DFT results

MnBSbO5 in P3_121 by PBE+U -> energy of formation -2.0 eV/atom
β-LiAl in Fd-3m by RPBE -> energy of formation -0.2 eV/atom; vs experiment: formation enthalpy = -0.252 eV/atom (experimental value quoted from Barin's thermochemical tables)
KCuO in I4/mmm by SevenNet-l3i5 (machine-learned potential) -> energy of formation -1.0 eV/atom
TiNbS4 in R-3m by PET-OMat-S (machine-learned potential) -> energy of formation -0.7 eV/atom
TiMoCo4 in F-43m by r2SCAN meta-GGA -> energy of formation 0.1 eV/atom
MgCd2ZnO4 in Pm by RPBE -> energy of formation -1.6 eV/atom
SnSb2Te4 in I-4m2 by DFT (PBEsol) -> energy of formation -0.1 eV/atom; vs experiment: SnSb2Te4 (R-3m): formation enthalpy = -140.4 kJ/mol (298 K, EMF)
PbAl2HfO6 in Imm2 by WC (remark: doubtful: it includes the strain energy of another functional's geometry) -> energy of formation -2.7 eV/atom
ReMn9Ru3B in P63/mmc by DFT (PBE) -> energy of formation 0.3 eV/atom
Sr2PbSnO6 in Fm-3m by MACE-MPA-0 (machine-learned potential) -> energy of formation -2.0 eV/atom
Cd2Mg2S3Te in Pmmm by r2SCAN meta-GGA -> energy of formation -1.0 eV/atom
Cd3PBi in Cmme by PET-OMAD-S (machine-learned potential) -> energy of formation 0.1 eV/atom
WVS4, sheet by PET-MAD-S 1.6 (machine-learned potential) -> energy of formation -1.0 eV/atom
NbW2SnSi5 in Cm by DFT (PBEsol) -> energy of formation -0.3 eV/atom
LiH2N in P4_2/ncm by PBE+D3 (remark: doubtful: it includes the strain energy of another functional's geometry) -> energy of formation -0.6 eV/atom; vs experiment: LiH2N (I-4): formation enthalpy = -43.5 kcal/mol (298 K)
ordered WS1.5Se0.5 in P-6m2, P-6m2 ordering, 20% unlike pairs by rev-vdW-DF2 (remark: doubtful: it includes the strain energy of another functional's geometry) -> energy of formation -0.9 eV/atom
In3Na5O4 in Cmmm by r2SCAN meta-GGA (remark: doubtful: it includes the strain energy of another functional's geometry) -> energy of formation -1.1 eV/atom
YSc2Ga3N6 in C2 by DFT (PBEsol) -> energy of formation -1.0 eV/atom
CoNi3Ge2Si2 in Pm by r2SCAN meta-GGA -> energy of formation -0.4 eV/atom
P2Pd in I4/mmm by vdW-DF-C09 -> energy of formation 0.2 eV/atom
In3AlGaN2As3 in Cm by DFT-LDA (remark: doubtful: it includes the strain energy of another functional's geometry) -> energy of formation -0.3 eV/atom
ordered Ta1.5Nb0.5O5 in Pmm2 by DFT (PBEsol) (remark: doubtful: it includes the strain energy of another functional's geometry) -> energy of formation -2.9 eV/atom
ordered Sn0.5Ge0.5P in R3m by PBE+D3(BJ) -> energy of formation 0.1 eV/atom
HfCoB2 in I-4m2 by DFT (PBEsol) -> energy of formation -0.5 eV/atom